InAlGa₂Sb₄ in Pmm2, orthorhombic, superlattice period 1 + 1 by SevenNet-0 (machine-learned potential) -> θD from elastic constants 179.8 K
InGaAlAs3 in Pc, 2 + 2 superlattice by PBEsol -> cell volume per atom 25 Å³/atom
C, isolated sheet by LDA (remark: doubtful) -> work function 4.5 eV
PbCdCs₂Br₆ in P4/mmm, tetragonal, superlattice period 2 + 2 by r2SCAN -> cell volume per atom 38 Å³/atom
NbSe2, sheet, two layers, turned 180°, Se over a hollow by r2SCAN -> work function 5.7 eV
VTiO₄ in Cmmm, orthorhombic, superlattice period 1 + 1 by PBEsol -> mean density of states in a window of roughly ±0.4 eV centred on EF 0.432 states/eV per atom, spin polarization near EF 86.06 %, largest local magnetic moment (spin contribution) 0.916 μB
Zn₂GeSe₂S₂ in Fmm2, orthorhombic, superlattice period 1 + 1 by PET-MAD-S 1.6+D3(BJ) (machine-learned potential) -> cell volume per atom 22 Å³/atom
GeSiO₄ in Pmn2₁, orthorhombic by PBEsol -> ρ_calc 5.307 g/cc, average nearest-neighbor distance ⟨dNN⟩ 1.811 Å, unit cell dimension a 2.779 Å, cell length b 8.638 Å, unit cell dimension c 4.294 Å, average distance from Ge to its 6 nearest neighbors 1.876 Å
Al₂GeI₂, isolated sheet, 2L, θ = 180°, I atop Al by LDA -> mean density of states in a window of roughly ±0.2 eV centred on EF 0.221 states/eV per atom, interlayer binding energy of the bilayer 0.147 J m-2
Ag by WC -> cell volume per atom 17 Å³/atom; vs observed: volume = 16.87 Å³/atom (diffraction)
ZrWN2 in P-6m2 by MACE-MPA-0 (machine-learned potential) -> formation energy -0.8 eV atom⁻¹
SnZrSrBaO₆ in P4/mmm, tetragonal, superlattice period 2 + 2 by MACE-MPA-0+D3(BJ) (machine-learned potential) -> Hill shear modulus 87.18 GPa, VRH-averaged elastic modulus E 218.6 GPa, second-order elastic constant C11 290.4 GPa, second-order elastic constant C12 78.04 GPa, second-order elastic constant C13 76.04 GPa, second-order elastic constant C33 291.7 GPa
BiYO₂Cl₂ in P4mm, tetragonal, superlattice period 1 + 1 by LDA -> formation energy -2.5 eV atom⁻¹
NbSeTe, isolated sheet by SCAN -> mean density of states in a window of roughly ±0.2 eV centred on EF 0.976 states/eV per atom
SbNbC2, sheet by HSE03 (remark: doubtful) -> EA 5.1 eV
AsSI in Pnma by r2SCAN+D3(BJ) -> formation energy -0.3 eV atom⁻¹